Computed values

When TiMoVN₃ in Imm2 (9 GPa) is calculated with DFT-LDA, the volume is 8.9 Å³/atom.

When MnSbO₃ in C2/c (AFM, alternating (100) planes) is calculated with PBEsol+U, the volume is 12.3 Å³/atom.

When HgZnS₂ in P3m1 is calculated with r2SCAN meta-GGA, the volume is 22.6 Å³/atom.

When InGaPAs in P3m1 is calculated with DFT (PBE), the volume is 25.1 Å³/atom.

When MgSnSTe in P4/mmm is calculated with PET-OMat-S (machine-learned potential), the volume is 26.1 Å³/atom.

Experiment gives Cr3C2 (Pnma) a volume of 9.02 Å³/atom (diffraction). When tongbaite (Cr₃C₂) is calculated with MACE-MPA-0 (machine-learned potential), the volume is 8.6 Å³/atom.

In experiments on unstrained Co (P63/mmc), the volume is 11.07 Å³/atom (diffraction). We ran r2SCAN meta-GGA on hcp Co in P6₃/mmc (under biaxial strain of +2.4% in the (0001) plane) and found that its volume is 10.9 Å³/atom.

When HfZrNb₂O₈ in P2/m is calculated with DFT (PBE), the volume is 10.7 Å³/atom.